C4H10F4GeS2 (space group P21/c, monoclinic), 6 GPa by SevenNet-0+D3(BJ) (machine-learned potential) (remark: without LO-TO splitting) => ω_max(Γ) 3200 cm^-1
zirconium carbide ZrC12 (space group Fm-3m, cubic) by SevenNet-0 (machine-learned potential) => lowest q = 0 optical phonon frequency ν_opt (minus sign if imaginary) -318.1 cm^-1
intermetallic Fe3CoNi8 (space group Cmmm, orthorhombic), under biaxial strain of +0.5% in the (001) plane by PBEsol+DMFT => computed bandgap energy 0.00 eV
WSSe (space group P-6m2, hexagonal) by r2SCAN+D3(BJ) => a-axis length 3.231 Å, lattice parameter c 12.74 Å, density 8.499 g/cc, nearest-neighbor distance averaged over all atoms 2.469 Å, shortest bond length from W to its first coordination sphere 2.419 Å, distance from W to its farthest first-shell neighbor 2.518 Å
ordered Rb0.4Na0.6Br (space group C2/m, monoclinic), uniaxial [001] strain of +1% by r²SCAN => lattice parameter c 11.36 Å, nearest-neighbor distance averaged over all atoms 3.001 Å
Mn3Zn11 (space group Immm) by LDA => average DOS within approximately ±0.4 eV of the Fermi level 0.537 states/eV per atom, spin polarization around the Fermi energy -26.86 %, maximum local spin moment 3.146 μB
intermetallic Mn4CoPtNi4 (space group P4/m, tetragonal) by GGA-PBEsol (remark: not the ground state) => c11 263.0 GPa, c12 105.3 GPa, c13 149.7 GPa, c33 297.5 GPa, c44 125.1 GPa, VRH Poisson's ratio 0.281
tin chloride SnCl2 (space group Pnma, orthorhombic), in the SnBr2 lattice by LDA => computed bandgap energy 2.36 eV [experiment: unstrained SnCl2 (Pnma): band gap 3.9 eV (300 K, diffuse reflectance)]
WSBr4 (space group P-1, triclinic) by r2SCAN+D3(BJ) => median ħω of optical transitions 4.006 eV
Lu4ScIn5 (space group P4/mmm) by MS-B86bl (remark: doubtful: it includes the strain energy of another functional's geometry) => E_form -0.46 eV atom⁻¹
AuInSe2 (space group R-3m) by HSE06 => E_form -0.42 eV atom⁻¹
GeBi6Te10 (space group R-3m, rhombohedral), under biaxial strain of -1.2% in the (0001) plane by rev-vdW-DF2 => strain energy 2.008 meV atom⁻¹, mean in-plane stress (negative in compression) -0.779 GPa
Cu3TeF8 (space group C222, orthorhombic), in the Ag3TeF8 lattice by r²SCAN => maximum local spin moment 0.404 μB
intermetallic Hf5MoCo4 (space group P4/mmm, tetragonal) by GGA-PBEsol => magnetization M 0.15 μ_B/atom
rubidium copper nickel chloride Rb2CuNiCl6 (space group P-3m1, trigonal), under biaxial strain of +1% in the (0001) plane by MGGAC => magnetization M 0.30 μ_B/atom
S (space group P-1), at 1.5 GPa by rev-vdW-DF2 => average volume per atom 23.4 Å^3/atom [experiment: S (Fddd) at ambient pressure: volume 25.52 Å³/atom (diffraction)]
intermetallic Ag4CuAl5 (space group P4/mmm, tetragonal) by MACE-MPA-0 (machine-learned potential) => c44 11.10 GPa, VRH Poisson's ratio 0.406, polycrystalline P-wave velocity 4.068 km/s, S-wave velocity of the polycrystalline material 1.621 km/s, ΘD (elastic) 216.8 K
AgBi (space group Pmma), on the lattice of CuBi by vdW-DF2 => average DOS within approximately ±0.2 eV of the Fermi level 0.344 states/eV per atom
lanthanum tin oxide LaSnO (space group P4/nmm, tetragonal) by HSE06 => E_form -2.27 eV atom⁻¹
barium iridium copper oxide Ba2IrCuO6 (space group Fm-3m, cubic) by GGA-PBEsol => density 7.993 g/cc, nearest-neighbor distance averaged over all atoms 2.130 Å, a-axis length 8.044 Å
defect pyrochlore NaTaO3 by GGA-PBEsol => average volume per atom 14.1 Å^3/atom [experiment: NaTaO3 (Pnma): volume 11.74 Å³/atom (diffraction)]
intermetallic LuAg5 (space group C2/m, monoclinic) by HSE06 (remark: without LO-TO splitting) => ω_max(Γ) 140 cm^-1
intermetallic RuPt2AgCu4 (space group R-3m, rhombohedral) by GGA-PBEsol => average volume per atom 13.2 Å^3/atom
VCo2Pt (space group P4/mmm) by r²SCAN (remark: doubtful) => magnetization M 0.21 μ_B/atom
Sc2GeAt2 (space group R-3m, rhombohedral), under biaxial strain of -3% in the (0001) plane by r2SCAN+D3(BJ) => strain perpendicular to the (0001) plane 1.733 %
yttrium titanium tantalum oxide YTiTaO6 (space group P42nm, tetragonal) by SOGGA => CBM effective mass 1.88 m_e
Ti2Sn2S7Se (space group P3m1) by rVV10 (remark: without LO-TO splitting) => ω_max(Γ) 345 cm^-1
ordered CdSe0.25S0.75 (space group Cmmm, orthorhombic) by vdW-DF-cx (remark: doubtful: it includes the strain energy of another functional's geometry) => E_form -0.65 eV atom⁻¹
lead platinum nitride PbPtN (space group P42/mmc, tetragonal) by LDA => c33 85.91 GPa, c44 7.86 GPa, VRH Poisson's ratio 0.412
strontium vanadium niobium oxide Sr2VNbO6 (space group C2/m, monoclinic), without spin polarization by rev-vdW-DF2 => average DOS within approximately ±0.4 eV of the Fermi level 0.368 states/eV per atom
aluminum tantalum selenide AlTaSe4 (space group P2/m, monoclinic) by rev-vdW-DF2 => average volume per atom 23.3 Å^3/atom
Zn2Pb4I11Br (space group Pm) by r2SCAN+rVV10 => average volume per atom 40.2 Å^3/atom